crystal	space group	case	functional	remark	result	observed
zinc-blende AlP	F-43m	+4.5% shear strain between [110] and [001]	GFN1-xTB (tight binding)	-	strain energy per atom 6.632 meV atom⁻¹; shearing stress 2.217 GPa	-
HfCr2N	P4/nmm	-	r²SCAN	-	ρ 10.41 g/cm3; mean NN distance 2.212 Å; unit-cell parameter a 3.051 Å; length of lattice vector c 10.16 Å; first-shell ⟨d⟩ at the Cr site 2.515 Å	-
La$_5$Si$_2$O$_{12}$	C2/m, No. 12	-	HSE06	-	DOS within ~0.4 eV of E$_F$ 0.331 states/eV per atom	-
In$_4$BiSb$_2$Se	I$\bar{4}$2m, No. 121	+1% biaxial strain in the (100) plane	r²SCAN	-	calculated E$_g$ 0.00 eV	-
scheelite-type SrWO$_4$	-	+0.75% uniaxial strain along [110]	HISS	-	calculated lowest direct band-gap energy E$_{dir}$ 6.840 eV	-
Cs$_2$CaCd$_2$Te$_4$	C2/m, No. 12	-	r²SCAN	-	unit-cell parameter a 17.53 Å; b 4.658 Å; length of lattice vector c 9.013 Å; ρ 4.947 g/cm3; mean NN distance 3.100 Å; β angle of the conventional unit cell 108.2 deg	-
ZnIr$_2$Sn$_2$	P$\bar{3}$m1, No. 164	-	r2SCAN+SOC	-	enthalpy of formation -0.20 eV atom⁻¹	-
SrMgZn$_2$H$_4$F$_4$	Cmmm, No. 65	-	PET-MAD-S 1.6+D3(BJ) (machine-learned potential)	-	enthalpy of formation -1.69 eV atom⁻¹	-
In$_2$AlNSb$_2$	P3m1, No. 156	-	PET-OMat-S (machine-learned potential)	-	Hill shear modulus 14.60 GPa; VRH Young's modulus 39.66 GPa; elastic stiffness constant C$_{11}$ 60.21 GPa; elastic stiffness constant C$_{12}$ 38.45 GPa; elastic stiffness constant C$_{13}$ 32.37 GPa; elastic stiffness constant C$_{33}$ 98.41 GPa	-
polar orthorhombic HfO$_2$	Pca2$_1$, No. 29	+0.5% uniaxial strain along [100]	PBEsol	-	calculated lowest direct band-gap energy E$_{dir}$ 4.547 eV	unstrained HfO2 (monoclinic, P21/c): smallest direct gap 5.61 eV (powder, 300 K, diffuse reflectance)
Hf$_3$NbSn$_2$	Amm2, No. 38	-	r²SCAN	-	volume per atom 21.0 Å³ per atom	-
LiPdGa$_2$	Fm$\bar{3}$m, No. 225	-	LDA	-	volume per atom 13.7 Å³ per atom	volume 13.87 Å³/atom (diffraction)
Ti2AuB2	Cmmm	-	SOGGA	-	DOS within ~0.2 eV of E$_F$ 0.376 states/eV per atom	-
MoAgPt	I4mm, No. 107	-	PBEsol	-	intrinsic resistivity at 300 K 15.5 μΩ cm	-
PdNi$_2$Ga	P4/mmm, No. 123	-0.8% biaxial strain in the (110) plane	r²SCAN	-	unit-cell parameter a 3.647 Å; length of lattice vector c 3.681 Å; ρ 9.957 g/cm3; mean NN distance 2.560 Å; shortest Ga–X distance (X in the first shell) 2.560 Å; longest Ga bond length in the first coordination shell 2.598 Å	-
Ag2PbCl4	C2/m	-	WC	-	volume per atom 26.4 Å³ per atom	-
CsRbCaBr$_4$	I4mm, No. 107	-	rSCAN	-	volume per atom 40.4 Å³ per atom	-
BaPdSiGe2	I4mm	-	LAK	-	calculated E$_g$ 0.00 eV	-
RbLiGa2S4	I-4	+3% biaxial strain in the (100) plane	PBEsol	-	calculated E$_g$ 2.24 eV	-
NaCaLuH$_6$	P$\bar{6}$, No. 174	-	HSE06	without LO-TO splitting	highest Γ-point phonon frequency 1241 cm-1	-
SnGe4Se4Te	R3m	-	HSE06	-	enthalpy of formation -0.18 eV atom⁻¹	-
Hf3S5Te	P3m1	-	HSE06	-	calculated E$_g$ 0.00 eV	-
ordered In$_{0.25}$Al$_{0.75}$As$_{0.25}$Sb$_{0.75}$	Cm, No. 8	-	SevenNet-0 (machine-learned potential)	without LO-TO splitting	highest Γ-point phonon frequency 297 cm-1	-
SrScInO$_4$	Cmc2$_1$, No. 36	-	r2SCAN+D3(BJ)-ATM	-	average electron effective mass 0.46 mₑ	-
Ca$_2$Al$_2$S$_5$	Ima2, No. 46	-	PBEsol	doubtful	orientationally averaged effective hole mass (harmonic average) 0.649 mₑ	-
KNa2Sb	Fm-3m	-0.8% biaxial strain in the (001) plane	PBEsol	-	volume per atom 28.1 Å³ per atom	-
K2MgTe2	Ibam	-	PET-OMAD-S+D3(BJ) (machine-learned potential)	-	volume per atom 34.3 Å³ per atom	-
BaSr$_2$CaPd	P4/mmm, No. 123	-	PBEsol	-	enthalpy of formation -0.25 eV atom⁻¹	-
ordered KBa$_{0.5}$Sr$_{0.5}$I$_3$	R3, No. 146	-1% biaxial strain in the (0001) plane	PBEsol	-	lowest q = 0 optical phonon frequency ν$_{opt}$ (minus sign if imaginary) 23.25 cm-1; mean electronic dielectric constant ε$_∞$ 3.189; directionally averaged long-wavelength refractive index 1.786; optical anisotropy Δn (n$_e$ − n$_o$) 0.004	-
ordered RhBiSe$_{0.5}$S$_{0.5}$	P2$_1$, No. 4	-	PBEsol	-	S-wave velocity of the polycrystalline material 2.467 km s⁻¹; θ$_D$^el 302.4 K	-
ordered CoPt$_4$Zn$_{0.5}$Cd$_{0.5}$	I4/mmm, No. 139	at 15 GPa	PBEsol+SOC	-	DOS within ~0.4 eV of E$_F$ 0.820 states/eV per atom; largest on-site spin moment 1.859 Bohr magnetons; max. abs. orbital moment on a single atom 0.054 Bohr magnetons	-
Zr$_3$Ru$_2$NiGa$_3$	P$\bar{6}$2m, No. 189	-	HISS	-	DOS within ~0.2 eV of E$_F$ 0.508 states/eV per atom	-